## Bi2F8Fe [C2/m], (001)-plane biaxial strain: +1.5%
PBEsol results
volume: 14.6 Å³/atom

## Si3Ti2V [Amm2], (010)-plane biaxial strain: +0.5%
LDA results
density of states within about 0.2 eV of the Fermi level: 0.632 states/eV per atom
energy relative to the unstrained cell: 0.416 meV/atom
mean in-plane stress, positive in tension: 1.098 GPa

## Mo2O8PbSr [I-4]
HSE06 results
calculated smallest direct gap: 4.736 eV
hole mass (harmonic mean over directions): 1.943 m_e

## KInAs [C2/m]
MACE-MPA-0 (machine-learned potential) results
remark: without LO-TO splitting
top optical phonon: 170 cm-1

## Co7Cr [P4/mmm]
PBEsol+SOC results
remark: doubtful
density of states within about 0.2 eV of the Fermi level: 1.232 states/eV per atom
largest spin moment on one atom: 1.677 μB
largest orbital moment on one atom, in size: 0.072 μB

## Al3Ga3Mn2 [P2/m]
LDA results
net moment: 0.40 μB/atom

## Sb3Sc4Se [Pmm2]
r2SCAN results
volume: 24.9 Å³/atom

## Ir2Mn [C2/m]
PBEsol results
remark: not the ground state; doubtful; without LO-TO splitting
top optical phonon: 290 cm-1

## O6Pd2SeTe [Cm], uniaxial ε_[010] = +2%, ε_⊥ = 0
PBE0 results
calculated band gap: 3.37 eV

## C12H24N2S2 [P-1], at 1.5 GPa
r2SCAN+D3(BJ) results
volume: 7.9 Å³/atom

## paramontroseite O2V [Pnma], under uniaxial strain of -1% in the [001] direction
PBEsol+DMFT results
largest lasting moment of a d shell in the paramagnet: 0.705 μB
largest instantaneous moment of a d shell: 1.585 μB
mass enhancement of the quasiparticles: 2.115

## Mo2S4V [C2/m], under uniaxial strain of +1.2% in the [001] direction
SevenNet-l3i5 (machine-learned potential) results
volume: 16.3 Å³/atom
experimental value: unstrained Mo2S4V (C2/m): volume 16.03 Å³/atom (diffraction)

## C20H10N2 [P-1], at 2 GPa
rVV10 results
volume: 9.0 Å³/atom
experimental value: C20H10N2 (P-1) at ambient pressure: volume 10.24 Å³/atom (100 K, diffraction)

## HgN3O6Tl [R3]
DD-RSH-CAM results
calculated smallest direct gap: 5.227 eV

## TiRu2MoN4 [P-3m1], at 12 GPa
PBEsol results
density of states within about 0.2 eV of the Fermi level: 0.736 states/eV per atom

## MoNb3Ru2 [P4/mmm], (001)-plane biaxial strain: +1%
HSE06 results
density of states within about 0.2 eV of the Fermi level: 0.449 states/eV per atom

## Cs2AgAuCl6 [I4/mmm]
B3LYP results
calculated band gap: 1.47 eV

## MgNV3 [Pm-3m], with the lattice vectors of MgTi3N
HSE06 results
calculated band gap: 0.00 eV

## Au3Sb2 [Ibam]
PBEsol results
density of states within about 0.2 eV of the Fermi level: 0.409 states/eV per atom

## C14H4Te12 [P21]
mTASK results
calculated smallest direct gap: 1.316 eV

## BiCdP [C2]
r2SCAN results
energy of formation: 0.01 eV/atom

## Se6TaTe2Ti3 [P-6m2]
r2SCAN+D3(BJ) results
remark: doubtful: it includes the strain energy of another functional's geometry
energy of formation: -0.96 eV/atom

## Cl6Mg2Pb [P-31m], +3% biaxial strain in (0001), no Poisson relaxation
LDA results
mean electron mass: 0.86 m_e

## chalcopyrite ZnGeAs2 [I-42d], at 0.5 GPa
PBEsol results
volume: 22.3 Å³/atom
experimental value: ZnGeAs2 (I-42d) at ambient pressure: volume 22.40 Å³/atom (diffraction)